We ran PET-OMat-S (machine-learned potential) on tetragonal B₄P₃Sb [#121] and found that its volume per atom is 13.1 Å³/atom.

When Cu2ZnBr4 [I-42m] is calculated with r²SCAN, the volume per atom is 25.4 Å³/atom.

We ran rVV10 on orthorhombic U₄CoPt₃Sn₂ [#38] (remark: doubtful) and found that its volume per atom is 22.0 Å³/atom.

When orthorhombic sodium cyanide [#62] is calculated with r²SCAN, the volume per atom is 25.9 Å³/atom.

When rhombohedral Co₂PdNi₄ [#166] is calculated with r²SCAN, the volume per atom is 11.3 Å³/atom.

We ran PBEsol on rhombohedral YScAsTe [#160] and found that its volume per atom is 24.0 Å³/atom.

We ran r²SCAN on cubic Zr₂MoRh [#225] and found that its volume per atom is 17.9 Å³/atom.

We ran MACE-MPA-0 (machine-learned potential) on tetragonal La₅Ag₄Cu [#123] and found that its volume per atom is 27.4 Å³/atom.

When triclinic Sc₄Hf₃Zr₃Co₄ [#2] is calculated with PET-OMat-S (machine-learned potential), the volume per atom is 19.4 Å³/atom.

When tetragonal SrCoSi [#129] is calculated with r²SCAN, the volume per atom is 22.9 Å³/atom.

We ran WC on Na [Im-3m] and found that its volume per atom is 36.3 Å³/atom. Experimentally, it has a volume of 37.98 Å³/atom (78 K, diffraction).

We ran PET-MAD-S 1.6 (machine-learned potential) on monoclinic Ti₄C₃As [#12] and found that its volume per atom is 11.8 Å³/atom.

We ran BEEF-vdW on orthorhombic Ca₂Hf₃ZrIr₄ [#21] and found that its volume per atom is 22.5 Å³/atom.

We ran r²SCAN on tetragonal FeCo₃ [#139] and found that its volume per atom is 11.1 Å³/atom.

We ran PET-MAD-S 1.6 (machine-learned potential) on NbPt3 [Pmmn] and found that its volume per atom is 15.7 Å³/atom. As measured, NbPt3 (P21/m) has a volume of 15.35 Å³/atom (diffraction).

When orthorhombic Cu₃AsSe₄ [#31] is calculated with PBEsol, the volume per atom is 20.9 Å³/atom.

When monoclinic Mn₈P₂Sb₅As [#8] is calculated with PBEsol, the volume per atom is 15.5 Å³/atom.

We ran PET-OMAD-S (machine-learned potential) on monoclinic Ba₄AgGe [#15] and found that its volume per atom is 40.8 Å³/atom.

When Y4InSeS2 [I-4m2] is calculated with PBEsol, the volume per atom is 23.2 Å³/atom.

When NaCaInF6 [P3] is calculated with PBEsol, the volume per atom is 11.6 Å³/atom.

When ZnCd7SeTe7 [Pmm2] is calculated with Stillinger-Weber (force field), the volume per atom is 32.4 Å³/atom.

When KNa2YCl6 [R3] is calculated with HSE06, the volume per atom is 28.8 Å³/atom.

When orthorhombic SrRhIrGe₂ [#22] is calculated with r²SCAN, the volume per atom is 19.1 Å³/atom.

When monoclinic K₂CdSbH [#11] is calculated with HSE06, the volume per atom is 29.4 Å³/atom.

We ran MACE-MPA-0 (machine-learned potential) on ScPt4Au [F-43m] and found that its volume per atom is 17.4 Å³/atom.

We ran PBEsol on orthorhombic Co₄Ni₅Pt [#38] (remark: doubtful: it relaxed to a cell whose proportions differ from the given one's by over 8%) and found that its volume per atom is 10.9 Å³/atom.

We ran r²SCAN on monoclinic Al₂GaTe₃ [#12] and found that its volume per atom is 25.4 Å³/atom.

We ran PBEsol on rhombohedral LiVSe₂ [#160] and found that its volume per atom is 16.4 Å³/atom.

We ran r²SCAN on rhombohedral Ti₃Mo₃Al₂ [#155] and found that its volume per atom is 15.7 Å³/atom.

We ran PBEsol on orthorhombic PdAu [#51] and found that its volume per atom is 15.8 Å³/atom.

We ran PET-OMat-S (machine-learned potential) on Fe3Al5 [P4/mmm] and found that its volume per atom is 12.5 Å³/atom.

We ran r²SCAN on orthorhombic SnGe₆Se₂S₃Te₂ [#44] and found that its volume per atom is 24.6 Å³/atom.